GGA-PBEsol gives Co2Pt2Ni3 [C2/m] (+0.8% uniaxial strain along [010]) a volume of 11.9 Å³/atom.
PET-OMat-S (machine-learned potential) gives InAl2GaP3As [Pm] a formation energy of -0.44 eV/atom.
PET-OMat-S (machine-learned potential) gives tetragonal CaAuZn3 [No. 107] a bulk modulus of 59 GPa.
r²SCAN gives trigonal W2Ru [No. 164] a density of 17.01 g/cm³, a mean distance to the nearest neighbour of 2.656 Å, a lattice constant a of 4.402 Å, a lattice constant c of 5.455 Å and a mean distance from the W site to its first shell of neighbours of 2.812 Å.
r²SCAN predicts that Zr7Te [Fm-3m] has a density of states within about 0.2 eV of the Fermi level of 1.073 states/eV per atom.
DFT-LDA gives tetragonal BaPdBN [No. 129] a calculated band gap of 0.00 eV.
HSE gives monoclinic YFeIn [No. 12] (remark: doubtful: it relaxed to a cell whose proportions differ from the given one's by over 8%) a volume of 22.9 Å³/atom.
rSCAN predicts that rhombohedral Ta3W4 [No. 160] has a density of states within about 0.2 eV of the Fermi level of 0.577 states/eV per atom.
HSE06+D3(BJ) predicts that monoclinic NbHf2Te3SSe2 [No. 8] has a calculated band gap of 0.00 eV.
rev-vdW-DF2 gives orthorhombic C6H3I3 [No. 19] a hole mass (harmonic mean over directions) of 1.633 m_e.
HISS predicts that rhombohedral Sc4AgNi2Mg [No. 166] has a volume of 18.4 Å³/atom.
DFT-LDA gives BeTe [F-43m] an electron effective mass of 0.34 m_e.
DFT-LDA gives monoclinic InTe2 [No. 12] (remark: doubtful: it includes the strain energy of another functional's geometry) a formation energy of -0.17 eV/atom.
GGA-PBEsol predicts that triclinic Cd2Hg2Te3S [No. 1] (remark: doubtful: it relaxed to a cell whose proportions differ from the given one's by over 8%) has a lowest optical phonon at the zone centre (negative if imaginary) of 24.61 cm⁻¹.
rSCAN gives hexagonal Re2GaC [No. 187] a density of states within about 0.2 eV of the Fermi level of 0.667 states/eV per atom and a mean Fermi velocity of 4.399 10⁵ m/s.
HISS predicts that B2 RuAl has a density of states within about 0.2 eV of the Fermi level of 0.550 states/eV per atom and a mean Fermi velocity of 7.211 10⁵ m/s.
CAM-B3LYP predicts that monoclinic SrMg3PbN4 [No. 8] (under uniaxial strain of +3% in the [001] direction) has a calculated band gap of 4.39 eV.
MACE-MPA-0 (machine-learned potential) predicts that orthorhombic Tl2PdO2 [No. 71] has a lowest optical phonon at the zone centre (negative if imaginary) of -62.50 cm⁻¹.
GLLB-SC predicts that orthorhombic SrZrO3 [No. 62] (+3% biaxial strain in (100), no Poisson relaxation) has an electron effective mass of 0.77 m_e.
DD-RSH-CAM gives tetragonal BeO [No. 136] a calculated band gap of 11.42 eV. As measured, BeO (wurtzite, P63mc) has a band gap of 10.6 eV.
r²SCAN predicts that TaZrW2C4 [P2/m] has a formation energy of -0.40 eV/atom.
r²SCAN predicts that AuAg2SnBi [P3m1] (on the lattice of AuIn2SnBi) has a mean distance to the nearest neighbour of 2.889 Å and a mean distance from the Ag site to its first shell of neighbours of 2.957 Å.
PET-OMAD-S (machine-learned potential) predicts that trigonal TiNb3CN3 [No. 156] has an elastic constant C44 of 166.1 GPa, a Poisson's ratio (Hill average) of 0.307, a longitudinal speed of sound in a polycrystal of 7.703 km/s, a transverse speed of sound in a polycrystal of 4.068 km/s and an elastic Debye temperature of 618.2 K.
GGA-PBEsol predicts that cubic Au12Zn3Cu [No. 229] (-1.2% (001) biaxial strain) (remark: doubtful: the k-mesh, or the interpolation on it, may be too coarse) has a density of states within about 0.4 eV of the Fermi level of 0.322 states/eV per atom.
GLLB-SC predicts that monoclinic AlAu3O6 [No. 12] (under uniaxial strain of +1% in the [010] direction) has a calculated band gap of 1.65 eV.
r²SCAN predicts that cubic Sr2NiTaO6 [No. 225] (ferromagnetic (111) planes stacked antiferromagnetically) has a density of states within about 0.4 eV of the Fermi level of 0.278 states/eV per atom, a largest spin moment on one atom of 0.905 μB and an energy relative to the ferromagnetic start of 233.9 meV per Ni atom.
HSE gives tetragonal NbVO5 [No. 129] (under uniaxial strain of +2% in the [001] direction) a calculated smallest direct gap of 3.070 eV.
GGA-PBEsol predicts that tetragonal Ba2PrRuO6 [No. 123] (under uniaxial strain of +3% in the [100] direction) (remark: doubtful: the run may have ended in a false, metastable or unconverged electronic or spin state) has a volume of 14.6 Å³/atom.
GGA-PBEsol predicts that hexagonal InPO4 [No. 180] has an electron effective mass of 0.48 m_e.
r²SCAN predicts that CuAg5Sn2 [Pm] (-1.5% uniaxial strain along [001], other dimensions held) has a density of states within about 0.2 eV of the Fermi level of 0.252 states/eV per atom.
HSE predicts that tetragonal In3GaAs3P [No. 123] (+1.2% (001) biaxial strain) has a density of states within about 0.2 eV of the Fermi level of 0.438 states/eV per atom.
GGA-PBEsol predicts that hexagonal SrAuP [No. 187] has a volume of 22.5 Å³/atom.